{"compound": "IrAgRb2Cl6", "space_group": "P-3m1", "method": "DFT-PBEsol", "computed E_gap [eV]": 1.75}
{"compound": "SrSe", "space_group": "P63/mmc", "method": "DFT-PBEsol", "volume per atom [Å^3/atom]": 30.3, "experiment": "SrSe (Fm-3m): volume = 30.23 Å³/atom (diffraction)"}
{"compound": "Cu2LiKBr4", "space_group": "I222", "system": "+0.5% [010] uniaxial strain", "method": "HISS", "computed minimum direct energy gap [eV]": 5.079}
{"compound": "MgHgIn2F10", "space_group": "P-1", "method": "hybrid DFT (HSE06)", "remark": "doubtful: it includes the strain energy of another functional's geometry", "formation energy from the elements [eV atom⁻¹]": -2.57}
{"compound": "W2IrPt", "space_group": "Pmm2", "method": "OFR2", "density of states N(E) averaged over approximately EF ± 0.2 eV [states/eV per atom]": 0.474, "average Fermi velocity [10⁵ m/s]": 5.608}
{"compound": "ZnTi2N", "space_group": "P63/mmc", "system": "+1.2% [1-100] uniaxial strain", "method": "MACE-MPA-0 (machine-learned potential)", "remark": "without LO-TO splitting", "ω_max(Γ) [cm-1]": 487}
{"compound": "La2PSb", "space_group": "R-3m", "method": "PET-MAD-S 1.6 (machine-learned potential)", "volume per atom [Å^3/atom]": 31.0}
{"compound": "HgO", "space_group": "P3221", "system": "+4.5% biaxial strain in the (11-20) plane, other dimensions held", "method": "r2SCAN+D3(BJ)", "remark": "doubtful", "average nearest-neighbour interatomic distance [Å]": 2.024, "shortest Hg nearest-neighbour distance [Å]": 2.023, "d_max from Hg to its first coordination shell [Å]": 2.024}
{"compound": "AuSrSb", "space_group": "F-43m", "method": "hybrid DFT (HSE06)", "computed E_gap [eV]": 0.00}
{"compound": "PtK2Br4", "space_group": "P4/mmm", "method": "DFT-PBEsol", "lowest zone-center optical phonon frequency (negative if imaginary) [cm-1]": 48.45}
{"compound": "ZrSi4C5", "space_group": "I-4", "system": "lattice parameters set to TiSi4C5 values", "method": "PET-OMAD-S (machine-learned potential)", "lowest zone-center optical phonon frequency (negative if imaginary) [cm-1]": 219.5}
{"compound": "SnTiHfBa3O9", "space_group": "P3m1", "method": "DFT-PBEsol", "highest zone-center phonon frequency of the computed cell [cm-1]": 783.6, "mixing enthalpy with respect to P-3m1 Ba3HfSn2O9 and P-3m1 Ba3HfTi2O9 [meV atom⁻¹]": -1.675}
{"compound": "BiCu2LiS4", "space_group": "I-42m", "method": "hybrid DFT (HSE06)", "volume per atom [Å^3/atom]": 21.1}
{"compound": "Ga2AlCo2", "space_group": "P-3m1", "method": "OFR2", "density of states N(E) averaged over approximately EF ± 0.2 eV [states/eV per atom]": 0.793}
{"compound": "TaSi2", "space_group": "Cmcm", "system": "lattice parameters set to HfSi2 values", "method": "DFT (r2SCAN)", "remark": "without LO-TO splitting", "ω_max(Γ) [cm-1]": 381}
{"compound": "B2NP", "space_group": "I-42d", "method": "LMBJ", "CBM effective mass [m_e]": 0.41}
{"compound": "Ca2Ba2SiGeTe8", "space_group": "Pm", "method": "hybrid DFT (HSE06)", "formation energy from the elements [eV atom⁻¹]": -1.11}
{"compound": "Ag2HgSnS4", "space_group": "I-42m", "system": "+0.5% uniaxial strain along [001]", "method": "hybrid DFT (HSE06)", "volume per atom [Å^3/atom]": 24.9}
{"compound": "BaSr2As2", "space_group": "P-3m1", "method": "hybrid DFT (HSE06)", "formation energy from the elements [eV atom⁻¹]": -1.27}
{"compound": "PbSi8C", "space_group": "R3m", "method": "DFT (r2SCAN)", "density of states N(E) averaged over approximately EF ± 0.2 eV [states/eV per atom]": 0.116}
{"compound": "LaRuGeN", "space_group": "P4/nmm", "method": "DFT (LDA)", "formation energy from the elements [eV atom⁻¹]": -0.92}
{"compound": "LaIn", "space_group": "Cmcm", "method": "MACE-MPA-0 (machine-learned potential)", "volume per atom [Å^3/atom]": 33.3}
{"compound": "ZrPd2O6", "space_group": "P-31m", "system": "+1% uniaxial strain along [1-100]", "method": "DFT (r2SCAN)", "elastic strain energy [meV atom⁻¹]": 0.771, "tension-positive uniaxial stress [GPa]": 2.201}
{"compound": "Pt5Ru", "space_group": "Cmmm", "method": "hybrid DFT (HSE06)", "lowest zone-center optical phonon frequency (negative if imaginary) [cm-1]": 95.06}
{"compound": "TiGeO4", "space_group": "I-4m2", "system": "(001) biaxial strain, ε = -1.2%", "method": "PET-OMAD-S+D3(BJ) (machine-learned potential)", "volume per atom [Å^3/atom]": 10.8}
{"compound": "GaZn2YMg", "space_group": "I-4m2", "system": "lattice parameters set to MgYZn2Pb values", "method": "HSEsol", "density of states N(E) averaged over approximately EF ± 0.2 eV [states/eV per atom]": 0.444}
{"compound": "Ag2BaO2", "space_group": "I41/amd", "method": "DFT-PBEsol", "formation energy from the elements [eV atom⁻¹]": -1.16}
{"compound": "NbHfC2", "space_group": "R3m", "method": "RPA@r2SCAN", "formation energy from the elements [eV atom⁻¹]": -0.61}
{"compound": "AlGaScN3", "space_group": "I4mm", "system": "pressurized to 5 GPa", "method": "DD-PBE0", "computed E_gap [eV]": 1.49}
{"compound": "Zn3MgO4", "space_group": "P-4m2", "system": "under biaxial strain of +3% in the (001) plane, other dimensions fixed", "method": "vdW-DF2", "elastic strain energy [meV atom⁻¹]": 16.61, "mean in-plane stress (negative in compression) [GPa]": 6.641}
{"compound": "In2La6NO", "space_group": "Fm-3m", "method": "DFT (r2SCAN)", "remark": "doubtful", "density of states N(E) averaged over approximately EF ± 0.2 eV [states/eV per atom]": 0.476}
{"compound": "CuCo2Mn2Zr", "space_group": "Imm2", "method": "DFT (LDA)", "remark": "not the ground state; doubtful: it includes the strain energy of another functional's geometry", "formation energy from the elements [eV atom⁻¹]": -0.09}